- beta-gallium oxide, -2.4% uniaxial strain parallel to [100]: r²SCAN volume 10 Å³ per atom; vs expt.: unstrained Ga2O3 (C2/m): volume 10.44 Å³/atom (273 K, diffraction)
- Ag₂Cl₆SnSr (space group R3, No. 146): PBE0 volume 28 Å³ per atom
- Sr2Ca2IBr7 (space group Cm): MACE-MPA-0+D3(BJ) (machine-learned potential) volume 36 Å³ per atom
- Cr3Si-type Nb₃Si: r²SCAN+rVV10 volume 16 Å³ per atom; vs expt.: Nb3Si (Pm-3m): volume 18.79 Å³/atom (diffraction)
- vanadium pentasulfide (space group P2₁/m, No. 11), -0.5% biaxial strain parallel to (001): HSE06+D3(BJ) volume 19 Å³ per atom
- CLaN₂O₂Y (space group P3m1, No. 156), P = 20 GPa: LDA volume 13 Å³ per atom
- CdHgTe₂ (space group Pmc2₁, No. 26): GGA-PBEsol volume 34 Å³ per atom
- In₃S₂Se₂ (space group C2/m, No. 12), -4.5% biaxial strain parallel to (001): r²SCAN volume 23 Å³ per atom
- Sc3AsS2 (space group P-3m1): GGA-PBEsol volume 18 Å³ per atom
- SrCa2SiCl2 (space group Immm): HSE volume 29 Å³ per atom
- Ti5Cu3 (space group P4/mmm): HISS volume 15 Å³ per atom
- AuPS₂ (space group Pm, No. 6), -1% biaxial strain parallel to (100): rVV10 volume 23 Å³ per atom
- Al₃AsSb₂ (space group P3m1, No. 156): optB86b-vdW volume 28 Å³ per atom
- Au₂CaInS₄ (space group I4̄2m, No. 121): GGA-PBEsol volume 21 Å³ per atom
- Pt₃V₂ (space group I4/mmm, No. 139): HSE volume 14 Å³ per atom
- InNY₃ (space group Pm3̄m, No. 221): HSE volume 22 Å³ per atom
- LuTaN2O (space group Ima2): r²SCAN volume 12 Å³ per atom
- Au₂Cs₃P₂Rb (space group Pm, No. 6), -3% biaxial strain parallel to (001): r²SCAN+SOC volume 34 Å³ per atom
- AlPd₃Pt₄ (space group I4/mmm, No. 139): GGA-PBEsol volume 15 Å³ per atom
- CsNaO₂Zn (space group C2/c, No. 15): LDA volume 16 Å³ per atom
- BaCaTe2 (space group P63/mmc): PBEsol+D3(BJ) volume 35 Å³ per atom
- Hf₂SSeTe₄Zr (space group Cm, No. 8): r²SCAN+D3(BJ) volume 29 Å³ per atom
- Br₂Cl₄Rb₂Se (space group I4/mmm, No. 139): PET-OMat-S+D3(BJ) (machine-learned potential) volume 30 Å³ per atom
- O₁₂Sc₆W (space group R3̄, No. 148): MACE-MPA-0 (machine-learned potential) volume 12 Å³ per atom; vs expt.: volume 11.64 Å³/atom (diffraction)
- AlHf₂ (space group P6̄2m, No. 189): HSE volume 21 Å³ per atom
- C₂RhY (space group Amm2, No. 38), -1% uniaxial strain parallel to [010]: r²SCAN volume 13 Å³ per atom
- tungsten monohydride (space group P6₃/mmc, No. 194), -3% biaxial strain parallel to (0001): HISS+SOC volume 8 Å³ per atom
- GeMoSi (space group P3₂12, No. 153): GGA-PBEsol volume 14 Å³ per atom
- SSeY₂ (space group R3m, No. 160): r²SCAN volume 23 Å³ per atom
- Hf₃NbRu₂ (space group I4̄m2, No. 119): r²SCAN volume 18 Å³ per atom
- CsSrTlI6 (space group P312): GGA-PBEsol volume 52 Å³ per atom
- CdMg₂O₃ (space group P3̄m1, No. 164), P = 6 GPa: LDA volume 10 Å³ per atom